Simulation summary

compound, symmetry, system, method, remark, result, experimental value
BaMgTe2O7, Ama2, -1.5% uniaxial strain along [100], DFT (r2SCAN), -, a 5.489 Å; lattice parameter b 15.37 Å; cell length c 7.327 Å; crystal density 5.681 g/cc; mean nearest-neighbour distance 1.985 Å; minimum first-shell distance around O 1.848 Å, "BaMgTe2O7 (Ama2): a = 5.558, b = 15.215, c = 7.307 Å (296 K, diffraction, on the paper's own axes)"
In3BN4, Pm, -, DFT (PBEsol), doubtful: the gap is so narrow that the bands may be inverted, effective mass of electrons 0.06 m₀, -
NbVCSi, R3m, -, MACE-MPA-0 (machine-learned potential), -, elastic stiffness c44 60.35 GPa; polycrystalline Poisson's ratio ν (Hill average) 0.334; polycrystalline longitudinal elastic wave velocity vl 6.708 km/s; transverse wave speed cT in a polycrystalline solid 3.352 km/s; θD from elastic constants 475.4 K, -
zinc-blende CuCl, F-43m, +4.5% uniaxial strain along [110], DFT (PBEsol), without LO-TO splitting, maximum zone-center phonon frequency (no LO-TO splitting) 175 cm-1, "unstrained CuCl (F-43m): highest zone-centre phonon 166 cm⁻¹ (4.2 K, inelastic neutron scattering)"
lithium tungsten oxide, Fd-3m, -, DFT (PBEsol), -, average volume per atom 10.8 A^3/atom, Li2WO4 (C2/c): volume 10.36 Å³/atom (diffraction)
MgZnAl4O8, F-43m, -, MACE-MPA-0 (machine-learned potential), -, average volume per atom 9.7 A^3/atom, -
carbon dioxide, C2221, -, MACE-MPA-0 (machine-learned potential), -, average volume per atom 8.3 A^3/atom, "CO2 (Pa-3): volume 14.82 Å³/atom (150 K, diffraction)"
ordered Cd0.5Zn0.5O, R3m, +0.5% biaxial strain in the (11-20) plane, PBE+D4, -, lowest zone-center optical phonon frequency (negative if imaginary) 55.74 cm-1, -
rubidium hydrogen sulfide, P21/m, -, DFT (PBEsol), -, average volume per atom 25.4 A^3/atom, -
MnCoIn2, Fm-3m, at 3 GPa, DFT-LDA, -, mean Fermi velocity ⟨vF⟩ 3.248 10⁵ m/s; largest atomic spin magnetic moment 3.229 μ_B, -
ordered Mg0.25Zn0.75O, P-43m, -, DFT (PBE), -, theoretical band gap 1.27 eV, "Mg0.25Zn0.75O (alloy, P63mc): band gap 3.83 eV (film, optical absorption)"
CoPdGeSi, Pm, -, DFT (PBE), -, theoretical band gap 0.00 eV, -
galena (PbS), Fm-3m, -, DFT (PBE), -, average volume per atom 27.0 A^3/atom, "volume 25.91 Å³/atom (150 K, diffraction)"
ZrSiCSn, P3m1, -, DFT (r2SCAN), -, heat of formation 0.54 eV per atom, -
ordered MoS0.25Se1.75, Pm, -, r2SCAN+D3(BJ), -, average volume per atom 20.1 A^3/atom, -
trigonal tellurium, -, -1% biaxial strain in the (0001) plane, r2SCAN+D4, -, lowest zone-center optical phonon frequency (negative if imaginary) 87.69 cm-1, -